Calculated properties

DFT (LDA) predicts that B1 InN has a mean atomic volume of 12.4 Å³/atom. As measured, InN (P63mc) has a volume of 15.39 Å³/atom (diffraction).
SevenNet-0 (machine-learned potential) gives CuAu-ordered GaP0.5As0.5 (space group P-4m2, No. 115) (-1% isotropic strain within the (001) plane) a mean atomic volume of 21.9 Å³/atom.
DFT (PBE) gives CuH3K (space group I4/mcm, No. 140) (+1.5% isotropic strain within the (001) plane) a mean atomic volume of 12.5 Å³/atom.
DFT (LDA) gives NbS2Se2Sn (space group P2/m, No. 10) a mean atomic volume of 22.1 Å³/atom.
DFT (PBEsol) gives AuSbSn8 (space group C222, No. 21) (+0.75% isotropic strain within the (010) plane) a mean atomic volume of 26.6 Å³/atom.
BLYP gives CoSe (space group P63/mmc, No. 194) a mean atomic volume of 15.7 Å³/atom. Experimentally, it has a volume of 15.12 Å³/atom (diffraction).
LAK gives B1 CrN (remark: not the ground state) a mean atomic volume of 9.5 Å³/atom. Experiment gives CrN (Fm-3m) a volume of 8.92 Å³/atom (diffraction).
PBE+D3(BJ) gives PtS2 (space group P-3m1) (+0.8% uniaxial strain along [1-100]) a mean atomic volume of 17.3 Å³/atom. Measurements on unstrained PtS2 (P-3m1) find a volume of 18.26 Å³/atom (diffraction).
DFT (r2SCAN) gives N8Nb4Ta3Zr (space group P3m1, No. 156) (+1.5% isotropic strain within the (0001) plane) a mean atomic volume of 11.0 Å³/atom.
DFT (r2SCAN) predicts that AlAu2Mg (space group P63/mmc, No. 194) (uniaxially strained by -3% along [0001]) has a mean atomic volume of 17.5 Å³/atom.
DFT (PBEsol) gives C14 Al2Hf a mean atomic volume of 16.9 Å³/atom.
PET-OMat-S (machine-learned potential) predicts that WAl (space group P4/mmm) has a mean atomic volume of 15.5 Å³/atom.
SCAN predicts that Ge2Si (space group C2/m, No. 12) (+0.5% isotropic strain within the (001) plane) has a mean atomic volume of 22.0 Å³/atom.
DFT (PBE) gives cubic CaHfO3 a mean atomic volume of 14.0 Å³/atom.
DFT (PBEsol) predicts that Heusler MnNi2Sn (space group Fm-3m, No. 225) (-2.25% isotropic strain within the (111) plane) has a mean atomic volume of 12.9 Å³/atom. Measurements on unstrained MnNi2Sn (Fm-3m) find a volume of 13.85 Å³/atom (diffraction).
PET-OMAD-S+D3(BJ) (machine-learned potential) gives BiSbTe3 (space group P2/m, No. 10) a mean atomic volume of 30.6 Å³/atom.
MACE-MPA-0 (machine-learned potential) gives In3STe2 (space group P-3m1, No. 164) (-0.75% isotropic strain within the (0001) plane) a mean atomic volume of 28.1 Å³/atom.
DFT (LDA) predicts that hexagonal antiperovskite Ba3NNa (-1% isotropic strain within the (10-10) plane) has a mean atomic volume of 36.9 Å³/atom.
DFT (PBEsol) predicts that 2H-GaSb (wurtzite starting geometry) has a mean atomic volume of 28.5 Å³/atom.
AM05 predicts that Fe2O6SrTi (space group R32, No. 155) (remark: not the ground state) has a mean atomic volume of 10.5 Å³/atom.
PET-OMAD-S (machine-learned potential) predicts that InSb (space group Pmmn) (-2% uniaxial strain along [010]) has a mean atomic volume of 26.3 Å³/atom. Experimentally, unstrained InSb (F-43m) has a volume of 33.85 Å³/atom (diffraction).
DFT (PBEsol) gives HfNi2Si2 (space group I4/mmm, No. 139) (uniaxially strained by -2% along [001]) a mean atomic volume of 13.2 Å³/atom.
DFT (LDA) predicts that LiMgSn (space group F-43m, No. 216) (uniaxially strained by +2% along [111]) has a mean atomic volume of 21.2 Å³/atom.
PW91 predicts that Tl3Al (space group P-6m2) (at 0.5 GPa) has a mean atomic volume of 27.8 Å³/atom.